Co2B in I4/mcm by HSE06 -> magnetization M 0.99 μB per atom [lab value: net moment = 0.54 μB/atom (at a low temperature, by magnetometry, on a single crystal)]
Al₄CoRh₅, (110)-cut slab, about 8 Å thick by PBEsol -> magnetization M 0.30 μB per atom
(100)-oriented PtCo₂ surface in #12, 15.4 Å film by HSEsol -> magnetization M 1.55 μB per atom
IrCo in I41/amd, (001) surface, 5.6 Å film by PBEsol -> magnetization M 0.65 μB per atom
(11-20)-oriented Ni₅Pd surface in #187, 5.1 Å film by HSE06 -> magnetization M 0.81 μB per atom
MnIr5 in Cmmm by LDA -> magnetization M 0.28 μB per atom
TbIr2Ge2 in P4/nmm by PBEsol+SOC -> magnetization M 1.18 μB per atom
(11-20)-oriented MoBaF₆ surface in #166, 11.2 Å film by HISS -> magnetization M 0.25 μB per atom
GaCoMnNb, (110)-cut slab, about 10 Å thick, with Rh for the outermost Co by PBEsol -> magnetization M 0.23 μB per atom
(110)-oriented Cu₂NiFe surface in #99, 3.5 Å film by LDA -> magnetization M 0.91 μB per atom
Sn₅AlMn₆Zr in #187 by PBEsol -> magnetization M 0.93 μB per atom
(001)-oriented Pb₂RuNaO₆ surface in #14, 4.0 Å film by HSE06 -> magnetization M 0.10 μB per atom
(10-10)-oriented GaFe₃Ta₂ surface in #194, 4.2 Å film by r2SCAN -> magnetization M 1.18 μB per atom
(001)-oriented CeSF surface in #129, 13.8 Å film by HSE12s (remark: doubtful: the cells may be in different spin or electronic states, so their differences needn't come from the stated change) -> magnetization M 0.33 μB per atom
(11-20)-oriented SnMnTl₂Cl₆ surface in #148, 11.1 Å film by HISS (remark: not the ground state) -> magnetization M 0.50 μB per atom
Mn₂SSe₂ in #166, nanosheet, 1 layer by HSE06 -> magnetization M 1.60 μB per atom
Gd2S3 in Pnma by TM -> magnetization M 2.80 μB per atom
Co₂CaAs₂ in #139 by PBEsol -> magnetization M 0.24 μB per atom
(101)-oriented GaCoFe₄ surface in #123, 10.8 Å film by HSE12s -> magnetization M 2.39 μB per atom
(100)-oriented FeMnCaGe₂ surface in #119, 7.7 Å film by PBEsol -> magnetization M 0.76 μB per atom
(11-20)-oriented CuLiNaF₆ surface in #149, 10.1 Å film by r2SCAN+D3(BJ)-ATM -> magnetization M 0.18 μB per atom
cubic perovskite SrFeO3 in Pm-3m by HISS -> magnetization M 0.80 μB per atom [lab value: saturation moment per atom = 0.7 μB (in a saturating field, 4 K, pulsed-field magnetization along [111])]
(101)-oriented RhFe₄Zr₅ surface in #123, 9.3 Å film by PBEsol -> magnetization M 0.38 μB per atom
Fe₂GdB₂ in #139 by HSEsol -> magnetization M 1.89 μB per atom
(001)-oriented Sn₂FeLiO₆ surface in #15, 11.0 Å film by r2SCAN (remark: not the ground state) -> magnetization M 0.50 μB per atom
GdPdBi in F-43m by HSE06 -> magnetization M 2.33 μB per atom
(100)-oriented Ni₅Ge surface in #12, 3.7 Å film by r2SCAN+rVV10 -> magnetization M 0.49 μB per atom
Fe₅O₈ in #12 by HISS -> magnetization M 1.38 μB per atom
RuDyAsO in #129 by r2SCAN -> magnetization M 1.23 μB per atom
EuAgSeF, (101) film, about 11 Å thick, with S for the outermost Se by PBEsol -> magnetization M 1.74 μB per atom
Ga₃AlPt₂Rh₄Ir₂Mn₄ in #42 by N12 -> magnetization M 1.11 μB per atom
Sn₂VO₆ in #12 by PBEsol -> magnetization M 0.11 μB per atom